PET-MAD-S 1.6 (machine-learned potential) run on C₂PtRb₂ in P3̄m1, #164 finished: volume = 25.8 Å³ per atom [measured: volume = 26.08 Å³/atom (diffraction)]
LDA run on 2H-AgInO2 in P63/mmc, -3% biaxial strain in the (0001) plane finished: volume = 13.7 Å³ per atom [measured: unstrained AgInO2 (R-3m): volume = 14.63 Å³/atom (diffraction)]
PBEsol run on AlGa₅N₆ in Pm, #6 finished: volume = 11.2 Å³ per atom
MACE-MPA-0 (machine-learned potential) run on Ag₂CuNi₃Sn₂ in Pmm2, #25, +2% (001) biaxial strain (remark: doubtful: it relaxed to a cell whose proportions differ from the given one's by over 8%) finished: volume = 15.2 Å³ per atom
rVV10 run on MoO3-II in P21/m finished: volume = 12.9 Å³ per atom [measured: MoO3 (Pnma): volume = 12.69 Å³/atom (diffraction)]
CHGNet 0.3.0 (machine-learned potential) run on Co₂O₄Ru in Imma, #74, uniaxial [010] strain of -1% finished: volume = 10.5 Å³ per atom
PBEsol run on BaF₆Te in Fdd2, #43, uniaxial [010] strain of +2% finished: volume = 16.0 Å³ per atom [measured: unstrained BaF6Te (Fdd2): volume = 16.11 Å³/atom (diffraction)]
PBE run on AuGaGeTe₄ in C2, #5 finished: volume = 31.8 Å³ per atom
LDA run on AlCu in P6̄m2, #187, uniaxial [0001] strain of -1.5% finished: volume = 12.8 Å³ per atom [measured: unstrained AlCu (C2/m): volume = 14.03 Å³/atom (diffraction)]
PET-OMat-S (machine-learned potential) run on lithium hexafluorophosphate in R3̄, #148 finished: volume = 11.7 Å³ per atom
GFN1-xTB (tight binding) run on ordered In₀.₇₅Ga₀.₂₅N in R3m, #160 finished: volume = 16.1 Å³ per atom
PET-OMat-S+D3(BJ) (machine-learned potential) run on GeO₆Si₂ in C222, #21 finished: volume = 14.7 Å³ per atom
PBE run on AgBr in Fm-3m finished: volume = 25.3 Å³ per atom [measured: volume = 24.04 Å³/atom (diffraction)]
PET-OMat-S (machine-learned potential) run on ordered PdNiGe₀.₅Si₁.₅ in Pm, #6 finished: volume = 14.0 Å³ per atom
PBE run on C₂SiTa in P3m1, #156, 25% unlike-species pairs, P3m1 ordering finished: volume = 12.4 Å³ per atom
MACE-MPA-0 (machine-learned potential) run on lithium indium ditelluride in R3m, #160 finished: volume = 33.4 Å³ per atom
PBEsol run on Ruddlesden-Popper O₄Sr₂Zr in I4/mmm, #139 finished: volume = 15.3 Å³ per atom
PBEsol run on ordered MoGe₀.₅Si₁.₅ in Amm2, #38, uniaxial [100] strain of +1.6% finished: volume = 13.9 Å³ per atom
PET-OMAD-S+D3(BJ) (machine-learned potential) run on InGaAl2N4 in P-6m2 finished: volume = 11.3 Å³ per atom
PET-MAD-S 1.6 (machine-learned potential) run on NbSiC2 in R3m finished: volume = 12.2 Å³ per atom
PBE run on ordered Cs₀.₅Na₀.₅Cd₄Bi₃ in Pmmm, #47 finished: volume = 33.6 Å³ per atom
rev-vdW-DF2 run on AlB₃N₄ in Imm2, #44, at a pressure of 4.5 GPa finished: volume = 9.4 Å³ per atom
PBEsol run on NaLaHf2O6 in I-42m, -1% uniaxial strain along [001] finished: volume = 13.0 Å³ per atom
PBE run on ordered Si₀.₅Sn₀.₅ in P6₃mc, #186 finished: volume = 27.9 Å³ per atom